According to rVV10, C22H15Br2O6P (P1) has a cell volume per atom of 11.4 Å³/atom.

At the DFT-r2SCAN level, Fe2Pt2PdMn2Ni (C2/m) shows a formation enthalpy of -0.33 eV atom⁻¹.

At the DFT-HSE06 level, NiAlGe (F-43m) shows an average DOS within approximately ±0.2 eV of the Fermi level of 0.260 states/eV per atom and an average Fermi velocity of 11.66 10⁵ m/s.

At the OFR2 level, TiVIr6 (P-6m2) shows a cell volume per atom of 14.0 Å³/atom.

According to DFT-PBEsol, InGa3P2Sb2 (Cmm2) (at the lattice parameters of InAl3P2Sb2) has an isotropic shear modulus μ (Hill approximation) of 33.14 GPa, an E_Hill of 83.41 GPa, a VRH Poisson's ratio of 0.259, a polycrystalline longitudinal sound velocity of 4.476 km/s, a polycrystalline shear wave velocity of 2.554 km/s and a θ_D from elastic constants of 286.3 K.

At the PET-MAD-S 1.6 (machine-learned potential) level, Pt2PbSi2 (P6_3/mmc) shows a cell volume per atom of 18.5 Å³/atom.

At the MACE-MPA-0+D3(BJ) (machine-learned potential) level, InAl3Se4 (P6_3mc) shows a cell volume per atom of 25.8 Å³/atom.

At the r2SCAN+D3(BJ) level, C30H12O4 (P-1) (pressure: 6 GPa) (remark: doubtful: the cell isn't fully relaxed) shows a cell volume per atom of 7.8 Å³/atom. Experimentally, C30H12O4 (P-1) at ambient pressure has a volume of 9.64 Å³/atom (100 K, diffraction).

At the DFT-PBEsol level, Li3CeSb2 (P-3m1) (shear strain of +2.4% between the [11-20] and [1-100] directions) shows an optical reflectance for 589 nm light of 44.25 %, a n at 589 nm of 3.545, an extinction coefficient k at 589 nm of 2.186, a n at 193 nm of 0.904 and an extinction coefficient k at 193 nm of 2.259.

At the DFT-PBEsol level, NaScS2 (R-3m) (under uniaxial strain of +3% in the [11-20] direction, other dimensions fixed) shows a strain energy per atom of 5.959 meV atom⁻¹ and an axial stress under uniaxial loading (tensile positive) of 3.365 GPa.

According to PBEsol+DMFT, AgCoS2 (P6_3/mmc) (at the lattice parameters of AgMnS2) has a largest screened d-shell local moment in the paramagnetic phase of 0.047 μB and a maximum short-time (τ = 0) d-shell moment of 1.262 μB.

According to DFT-PBEsol, Ir2NbGe2 (I4/mmm) (remark: without LO-TO splitting) has a highest optical phonon frequency at Γ of 368 cm-1.

According to DFT-r2SCAN, MgSiO3 post-perovskite (pressure: 1.5 GPa) has an optical reflectance for 589 nm light of 7.590 %, a n at 589 nm of 1.760, an extinction coefficient k at 589 nm of 0.000, a n at 193 nm of 1.968 and an extinction coefficient k at 193 nm of 0.049. Experiment gives MgSiO3 (clinoenstatite, P21/c) at ambient pressure a refractive index of 1.654 (at 589 nm).

According to DFT (LDA), Ag4Fe2Sn2Se7S (Pm) (pressure: 4 GPa) has a net magnetization of 0.00 μB per atom.

At the rev-vdW-DF2 level, CrPt3Se8 (C2/m) shows a cell volume per atom of 20.6 Å³/atom.

At the rMS-RPBEl level, cubic SrVO3 shows a cell volume per atom of 11.6 Å³/atom. Measurements on it find a volume of 11.33 Å³/atom (diffraction).

At the DFT-r2SCAN level, RbHSe (P21/m) (remark: without LO-TO splitting) shows a highest optical phonon frequency at Γ of 2382 cm-1.

According to MS-B86bl, Co3Ni2Cu2 (R3m) (remark: doubtful: it includes the strain energy of another functional's geometry) has a formation enthalpy of 0.03 eV atom⁻¹.

At the MACE-MPA-0 (machine-learned potential) level, TaV2Mo2Si10 (I4/mmm) shows a formation enthalpy of -0.47 eV atom⁻¹.

According to SevenNet-l3i5 (machine-learned potential), AgCo4Ni3 (C2/m) (remark: without LO-TO splitting) has a highest optical phonon frequency at Γ of 327 cm-1.

According to DFT-HSE06, ZrTeF2 (Pmmn) (at the lattice parameters of ThTeF2) has a calculated direct gap E_g,dir of 0.761 eV and a median of the energy distribution of optical transitions of 3.072 eV.

At the MACE-MPA-0 (machine-learned potential) level, In2TeSe (Fmmm) shows a wavenumber of the lowest-lying optical phonon at the Brillouin zone centre (negative if imaginary) of -29.11 cm-1.

At the DFT-PBEsol level, LuZrSi2 (Amm2) (on the lattice of YLuSi2) shows an average DOS within approximately ±0.2 eV of the Fermi level of 0.478 states/eV per atom, an average Fermi velocity of 3.697 10⁵ m/s, an isotropic shear modulus μ (Hill approximation) of 59.07 GPa, an E_Hill of 141.6 GPa, a VRH Poisson's ratio of 0.198 and a polycrystalline longitudinal sound velocity of 4.870 km/s.

At the PBEsol+SOC level, PrNi5 (P6/mmm) (remark: doubtful) shows a net magnetization of 0.00 μB per atom.